## AgGaSSe [Pm]
DFT-LDA results
theoretical bandgap energy: 0.00 eV
measured: AgGaSSe (alloy, I-42d): band gap = 2.33 eV (nanostructure, UV-vis absorption edge extrapolation)

## ordered Ru<sub>3</sub>Ge<sub>0.5</sub>Si<sub>0.5</sub> [R-3m]
DFT-LDA results
theoretical bandgap energy: 0.00 eV

## FeCo<sub>2</sub>Cu [P4/mmm], on the lattice of FeCo2Pd
r2SCAN meta-GGA results
magnetization M: 1.64 μB/atom

## chalcopyrite copper indium diselenide
r2SCAN meta-GGA results
frequency of the lowest Γ-point optical mode (negative values denote imaginary frequencies): 57.58 1/cm